DFT results

When the (110) surface plane of GaP (3.9 Å slab) is calculated with DFT (LDA), the ionisation energy is 5.70 eV. Experimentally, it has an ionisation energy of 5.95 eV ((110) face).

When the (11-20) surface plane of w-BN in #186 (5.1 Å slab) is calculated with revPBE, the ionisation energy is 6.45 eV.

When the (10-10) surface plane of ordered Mg0.5Zn0.5Se in #186 (10.8 Å slab) is calculated with AM05, the ionisation energy is 5.80 eV.

We ran PBE0@PBE on a freestanding sheet of Al2GaSe2S and found that its ionisation energy is 6.80 eV.

When the neutral point defect Va_Ge in a sheet of GeS (32-atom host supercell) is calculated with DFT-r2SCAN (remark: doubtful), the ionisation energy is 5.53 eV.

We ran vdW-DF-cx on the (10-10) surface of MgTe in P63mc (8.0 Å film) and found that its ionisation energy is 5.62 eV.

When a thin (110)-oriented layer of AlP (approx. thickness 10 Å, As instead of the outermost P) is calculated with DFT-PBE, the ionisation energy is 5.33 eV.

When a freestanding sheet of 1T-SnSe2 in #164 (5-layer stack) is calculated with HSE06@PBE, the ionisation energy is 6.24 eV.

When the (100) surface of Al3PAs2 in I-4m2 (9.9 Å film) is calculated with DFT-r2SCAN, the ionisation energy is 5.69 eV.

When the (11-20) surface of Zn5Se2Te3 in R3m (4.2 Å film) is calculated with DFT-PBE, the ionisation energy is 5.44 eV.

We ran DFT-PBE on the (111) surface plane of cubic SrF2 in #225 (10.0 Å slab) and found that its ionisation energy is 7.69 eV. Measurements on SrF2 (Fm-3m) find an ionisation energy of 10.96 eV (printed as work function, Fermi energy plus half the gap).

We ran DFT-PBEsol on the (010) surface of CuGaSSe in Cc (11.5 Å film) and found that its ionisation energy is 5.24 eV.

When the (10-10) surface plane of AgHF2 in #166 (8.9 Å slab) is calculated with DFT (LDA), the ionisation energy is 6.72 eV.

When the (10-10) surface of 2H-SiC in P63mc (8.0 Å film, hydrogen-capped) is calculated with DFT-PBEsol, the ionisation energy is 4.97 eV.

When the (100) surface plane of YTaO4 in #4 (15.3 Å slab) is calculated with DFT-PBE, the ionisation energy is 6.82 eV.

We ran r²SCAN+D3(BJ) on a sheet of Ga2SeS in R3m (1 layer) (remark: doubtful) and found that its ionisation energy is 6.20 eV.

We ran HSE06@PBE on a (010) film of HfSnO4 (about 7 Å thick ({100} on the underlying tetragonal axes)) and found that its ionisation energy is 8.96 eV.

When the (11-20) surface of Hg5S3Te2 in R3m (6.6 Å film) is calculated with DFT-PBE, the ionisation energy is 5.49 eV.

When a freestanding sheet of ScGe2SbS5 in #156 (number of layers: 1) is calculated with DFT (LDA) (remark: doubtful), the ionisation energy is 6.56 eV.

When the (0001) surface of rhombohedral Sb in R-3m (3.7 Å film) is calculated with PBE+SOC, the ionisation energy is 4.95 eV.

We ran DFT-PBE on the (010) surface of Sn2Sb2SeTe4 in Cm (6.1 Å film) and found that its ionisation energy is 4.25 eV.

We ran HSE06@PBE on a freestanding sheet of beta-InSe (number of layers: 1) and found that its ionisation energy is 6.37 eV.

We ran DFT-PBEsol on the (10-10) surface of 2H-CuGaO2 in P63/mmc (7.6 Å film) and found that its ionisation energy is 4.93 eV.

When the (11-20) surface of Mg3SSeTe in P3m1 (8.6 Å film) is calculated with DFT-PBEsol, the ionisation energy is 5.82 eV.